First-principles data

## Li2O (lithium oxide) [Fm-3m], under 8 GPa
SCAN results
calculated smallest valence-to-conduction band gap at the same k-point: 6.572 eV

## GaBPSb [P3m1]
HSEsol results
calculated smallest valence-to-conduction band gap at the same k-point: 1.581 eV

## Be2C (beryllium carbide) [Fm-3m]
DFT-PBE results
calculated smallest valence-to-conduction band gap at the same k-point: 4.162 eV

## SrWO4 (strontium tungsten oxide) [I4_1/a], in the CaWO4 lattice
GLLB-SC results
calculated smallest valence-to-conduction band gap at the same k-point: 6.723 eV

## half-Heusler TiPdGe
GW (G₀W₀@PBE) results
calculated smallest valence-to-conduction band gap at the same k-point: 1.866 eV

## BaFCl [P4/nmm], on the lattice of SrFCl
PBE+D3 results
calculated smallest valence-to-conduction band gap at the same k-point: 4.926 eV

## scheelite HfGeO4
HSE06@PBE results
calculated smallest valence-to-conduction band gap at the same k-point: 6.321 eV

## 2H-SiC
GW (G₀W₀@PBE) results
calculated smallest valence-to-conduction band gap at the same k-point: 4.999 eV
expt.: SiC (3C, F-43m): smallest direct gap 6.0 eV (298 K)

## rutile MgF2 [P4_2/mnm], +1% [001] uniaxial strain
DFT-HSE06 results
calculated smallest valence-to-conduction band gap at the same k-point: 9.282 eV
expt.: unstrained MgF2 (P42/mnm): band gap 12.0 eV

## ordered AlP0.25As0.75 [I-42m]
DFT-PBE results
calculated smallest valence-to-conduction band gap at the same k-point: 1.503 eV

## BN [P-6m2], -1.5% isotropic strain within the (0001) plane
GW (G₀W₀@PBE) results
calculated smallest valence-to-conduction band gap at the same k-point: 6.285 eV
expt.: BN (hexagonal (layered), P63/mmc): smallest direct gap 6.42 eV (film, 300 K, photocurrent excitation spectroscopy)

## CdTe (cadmium telluride), +1.5% biaxial strain in (001), no Poisson relaxation
HSE06@PBE results
calculated smallest valence-to-conduction band gap at the same k-point: 1.292 eV
expt.: unstrained CdTe (cubic, F-43m): band gap 1.45 eV

## Mg3Sb2 [P-3m1], at 2 GPa
GW (G₀W₀@PBE) results
calculated smallest valence-to-conduction band gap at the same k-point: 1.732 eV

## wurtzite BP [P63mc], -1% biaxial strain in the (0001) plane
DFT-HSE06 results
calculated smallest valence-to-conduction band gap at the same k-point: 3.734 eV
expt.: BP (F-43m): smallest direct gap 4.25 eV (film, photo- and electroreflectance)

## YScGa2N4 (yttrium scandium gallium nitride) [P4mm], in the YScIn2N4 lattice
DFT-PBEsol results
calculated smallest valence-to-conduction band gap at the same k-point: 0.262 eV

## Nowotny–Juza LiMgAs, under 10 GPa
HSE03 results
calculated smallest valence-to-conduction band gap at the same k-point: 3.246 eV

## Al3PAs2 [P3m1], -1% isotropic strain within the (10-10) plane
DFT-PBEsol results
calculated smallest valence-to-conduction band gap at the same k-point: 2.075 eV

## antifluorite Na2Te
DFT (LDA) results
calculated smallest valence-to-conduction band gap at the same k-point: 2.061 eV

## InAlPAs [P3m1], -0.75% biaxial strain in the (0001) plane
HSE06@PBE results
calculated smallest valence-to-conduction band gap at the same k-point: 2.005 eV

## Ga2AlPAs2 [I-4m2]
DFT-PBEsol results
calculated smallest valence-to-conduction band gap at the same k-point: 1.267 eV

## wurtzite CdS
DFT-PBEsol results
calculated smallest valence-to-conduction band gap at the same k-point: 1.086 eV
expt.: band gap 2.42 eV (bulk)

## BaS3 [P-421m]
GW (G₀W₀@PBE) results
calculated smallest valence-to-conduction band gap at the same k-point: 2.596 eV
expt.: BaS3 (P-421m): optical gap 2.6 eV (give or take 0.1, at room temperature, from a Tauc plot of transmittance, on a polycrystalline film)

## Ruddlesden-Popper Sr2TiO4 [I4/mmm]
DFT (LDA) results
calculated smallest valence-to-conduction band gap at the same k-point: 2.104 eV

## HgAs2O6 [P-31m]
DFT-PBEsol results
remark: doubtful
calculated smallest valence-to-conduction band gap at the same k-point: 1.420 eV

## B1 CaS, +1.6% isotropic strain within the (001) plane
HSE06@PBE results
calculated smallest valence-to-conduction band gap at the same k-point: 4.418 eV
expt.: unstrained CaS (Fm-3m): smallest direct gap 5.3 eV

## ordered Cd0.5Zn0.5Se [P-4m2], -2% [001] uniaxial strain
WC results
calculated smallest valence-to-conduction band gap at the same k-point: 0.727 eV
expt.: unstrained Cd0.5Zn0.5Se (alloy, F-43m): band gap 2.1 eV (experimental value quoted from Adachi's 2009 compilation)

## half-Heusler TiPdSn
DFT (LDA) results
calculated smallest valence-to-conduction band gap at the same k-point: 1.295 eV

## 2H-SnS2 [P-3m1], -0.5% isotropic strain within the (0001) plane
GW (G₀W₀@LDA) results
calculated smallest valence-to-conduction band gap at the same k-point: 2.666 eV
expt.: unstrained SnS2 (CdI2 type (C6), P-3m1): smallest direct gap 2.88 eV (direct transition, optical absorption)

## MgZn2O3 [P3m1]
PBE0 results
calculated smallest valence-to-conduction band gap at the same k-point: 3.689 eV
expt.: MgZn2O3 (alloy, P63mc): band gap 3.99 eV (film, optical transmission)

## wurtzite BAs [P6_3mc]
B3LYP results
calculated smallest valence-to-conduction band gap at the same k-point: 3.552 eV
expt.: BAs (zinc blende, F-43m): smallest direct gap 4.12 eV (300 K, spectroscopic ellipsometry)

## ScGaAlN3 [P3m1]
HSE03 results
calculated smallest valence-to-conduction band gap at the same k-point: 3.066 eV

## GaP (gallium phosphide), +1.6% biaxial strain in (001), no Poisson relaxation
GW (G₀W₀@PBE) results
calculated smallest valence-to-conduction band gap at the same k-point: 2.438 eV
expt.: unstrained GaP (zincblende, F-43m): smallest direct gap 2.78 eV (300 K, at zone centre)